Simulation summary

B$_2$GeMgN$_4$ in No. 121, at a pressure of 16 GPa
functional: PBEsol+D3(BJ)-ATM
total (electronic + ionic) dielectric constant: 10.0

BeZn3SeTe3 in Pmm2
functional: r²SCAN+D3(BJ)
total (electronic + ionic) dielectric constant: 9.9

strontium copper bismuth telluride SrCuBiTe$_3$ in No. 11
functional: PBEsol
remark: doubtful
total (electronic + ionic) dielectric constant: 29.9

NaLaRuH6 in F-43m, +2.25% shear strain between [001] and [110]
functional: PBEsol
total (electronic + ionic) dielectric constant: 12.3

cesium rubidium indium chloride CsRb$_2$InCl$_6$ in No. 146
functional: PBEsol
total (electronic + ionic) dielectric constant: 6.0

ClSbSr$_4$Te$_2$ in No. 139, -1.2% equibiaxial strain in (100)
functional: PBEsol
remark: doubtful
total (electronic + ionic) dielectric constant: 18.5

HIRb$_2$Se in No. 11
functional: PBEsol
total (electronic + ionic) dielectric constant: 5.9

chalcopyrite AgAlS$_2$, at a pressure of 0.5 GPa
functional: PBEsol
total (electronic + ionic) dielectric constant: 8.3

LiBaP in P-6m2
functional: PBEsol
remark: doubtful
total (electronic + ionic) dielectric constant: 26.0

CsFH in No. 12, uniaxial [100] strain of +0.75%
functional: r2SCAN
total (electronic + ionic) dielectric constant: 5.7

Ba$_2$LuO$_6$P in No. 225, -0.8% equibiaxial strain in (001)
functional: PBEsol
total (electronic + ionic) dielectric constant: 19.9

Be$_2$Hg$_2$SSe$_3$ in No. 6
functional: PBEsol
remark: doubtful
total (electronic + ionic) dielectric constant: 14.2

strontium lanthanum tin oxide SrLa$_2$SnO$_6$ in No. 148
functional: PBEsol
total (electronic + ionic) dielectric constant: 19.1

Cs$_2$O$_2$S$_2$W in No. 15
functional: PBEsol
total (electronic + ionic) dielectric constant: 6.3

Cd$_3$MgSeTe$_3$ in No. 25, uniaxial [010] strain of +1%
functional: PBEsol
remark: doubtful
total (electronic + ionic) dielectric constant: 10.7

Cd$_2$SeTe$_3$Zn$_2$ in No. 8, at the lattice parameters of Mg$_2$Zn$_2$SeTe$_3$
functional: r2SCAN
remark: doubtful
total (electronic + ionic) dielectric constant: 10.4

wurtz-stannite Ag$_2$S$_4$SiZn
functional: r2SCAN
total (electronic + ionic) dielectric constant: 8.5

Ba$_3$Hf$_2$S$_7$SeSr in No. 1
functional: r2SCAN
total (electronic + ionic) dielectric constant: 9.6

calcium vanadium oxide CaV$_2$O$_6$ in No. 12, -4.5% equibiaxial strain in (001)
functional: PBEsol
total (electronic + ionic) dielectric constant: 9.8
observed: unstrained CaV2O6 (C2/m): static permittivity = 10.2 (ceramic, microwave frequency)

GeMg$_4$O$_8$Sn in No. 156
functional: PBEsol
total (electronic + ionic) dielectric constant: 11.1

CsHO in No. 36, under biaxial strain of +3% in the (001) plane, other dimensions fixed
functional: r²SCAN+D3(BJ)
total (electronic + ionic) dielectric constant: 12.9

Ge$_2$Pt$_3$SiTi$_3$ in No. 156
functional: PBEsol
total (electronic + ionic) dielectric constant: 23.7

AgZn2I5 in P1, at 4.5 GPa
functional: PBEsol
total (electronic + ionic) dielectric constant: 9.3

rock-salt TlBr in Fm-3m
functional: r2SCAN
total (electronic + ionic) dielectric constant: 17.4
observed: TlBr (Pm-3m): static permittivity = 30.6 (290 K)